Calculations on rubidium gold bromide (RbAuBr3) [C2/m, no. 12] with SevenNet-0+D3(BJ) (machine-learned potential) yield a volume of 32.7 Å³/atom. In the lab, RbAuBr3 (C2/m) shows a volume of 33.93 Å³/atom (diffraction).
With DFT (PBE), we obtain for the Ir-Cu-Al compound IrCuAl4 [R-3m, no. 166] a volume of 16.7 Å³/atom.
With r2SCAN+D3(BJ), we obtain for PbF4 (lead(IV) fluoride) [I4/mmm, no. 139] a volume of 14.3 Å³/atom. Measurements on it find a volume of 14.48 Å³/atom (diffraction).
With DFT (PBEsol), we obtain for Ba3SrSi4N8 [Cm, no. 8] a volume of 14.8 Å³/atom.
With DFT (PBEsol), we obtain for Ag (metallic silver) [Fm-3m, no. 225] a volume of 16.6 Å³/atom. In experiments on it, the volume is 17.06 Å³/atom (diffraction).
With PET-OMat-S (machine-learned potential), we obtain for the Eu-Al-Ga compound EuAl2Ga2 [I4/mmm, no. 139] a volume of 20.4 Å³/atom.
With DFT-LDA, we obtain for Cs6O2ICl [P-6m2, no. 187] a volume of 33.7 Å³/atom.
With DFT (PBEsol), we obtain for cesium potassium magnesium fluoride (CsKMg2F6) [Fm-3m, no. 225] a volume of 13.7 Å³/atom.
Calculations on scandium indium nitride (Sc2InN3) [Pmmm, no. 47] with MACE-MPA-0 (machine-learned potential) yield a volume of 12.0 Å³/atom.
Calculations on Sn2GeC3N8 [Pm] with DFT-LDA yield a volume of 9.6 Å³/atom.
Calculations on cadmium aluminum gallium sulfide (Cd2Al3GaS8) [C2, no. 5] with DFT (PBEsol) yield a volume of 22.1 Å³/atom.
Calculations on ZrWO4 [Pc] with DFT (PBE) yield a volume of 11.3 Å³/atom.
Calculations on indium gallium phosphide (In2GaP3) [I-4m2, no. 119] with PET-OMAD-S (machine-learned potential) yield a volume of 23.6 Å³/atom.
With DFT (PBE), we obtain for cesium strontium bismuth antimonide (Cs5Sr2Bi2Sb) [I4mm, no. 107] a volume of 52.0 Å³/atom.
Calculations on BiSbS3 [Cm] with rev-vdW-DF2 yield a volume of 25.1 Å³/atom.
Calculations on Pb4SeS3 [Pm-3m, no. 221] with MACE-MPA-0 (machine-learned potential) yield a volume of 28.1 Å³/atom.
Calculations on TiGeSb [P4/nmm] with SevenNet-0 (machine-learned potential) yield a volume of 19.1 Å³/atom. As measured, TiGeSb (P4/nmm) has a volume of 18.76 Å³/atom (295 K, diffraction).
Calculations on TaW2Mo2 [C2/m] with r2SCAN meta-GGA yield a volume of 16.2 Å³/atom.
With DFT (PBEsol), we obtain for K3NaTe2O6 [P-3, no. 147] a volume of 18.1 Å³/atom.
Calculations on InGaAl4B2P8 [Pm, no. 6] with PET-OMat-S (machine-learned potential) yield a volume of 18.9 Å³/atom.
With revPBE, we obtain for the Al-In compound AlIn3 [Pm-3m, no. 221] a volume of 25.9 Å³/atom.
Calculations on ZrTaW2Si8 [C222] with PET-OMAD-S (machine-learned potential) yield a volume of 14.2 Å³/atom.
Calculations on HfTiV2O8 [Cm] with DFT (PBE) yield a volume of 12.3 Å³/atom.
With PET-MAD-S 1.6 (machine-learned potential), we obtain for SnGeSiN4 [P2_1/m, no. 11] a volume of 13.0 Å³/atom.
With DFT (PBEsol), we obtain for ferroelectric lithium metatantalate [R3c, no. 161] a volume of 10.5 Å³/atom. As measured, it has a volume of 10.57 Å³/atom (293 K, diffraction).
With GFN1-xTB (tight binding), we obtain for GeCSi4 [C222_1, no. 20] a volume of 17.8 Å³/atom.
Calculations on Rb3AgAu2C6N6 [P-1] with DFT (PBE) yield a volume of 27.4 Å³/atom.
Calculations on Pb2SeS [P4/mmm, no. 123] with PET-OMAD-S (machine-learned potential) yield a volume of 27.1 Å³/atom.
With DFT (PBEsol), we obtain for tetragonal CsAuCl3 perovskite [I4/mmm] a volume of 28.9 Å³/atom. In the lab, it shows a volume of 30.49 Å³/atom (diffraction).
With SevenNet-0 (machine-learned potential), we obtain for AlGaPAs [Cm] a volume of 22.2 Å³/atom.
With PBE+D3, we obtain for aluminum indium nitride (AlIn3N4) [Pm-3m, no. 221] a volume of 11.9 Å³/atom.
With DFT (PBEsol), we obtain for NiAg2 [Fmmm] a volume of 14.5 Å³/atom.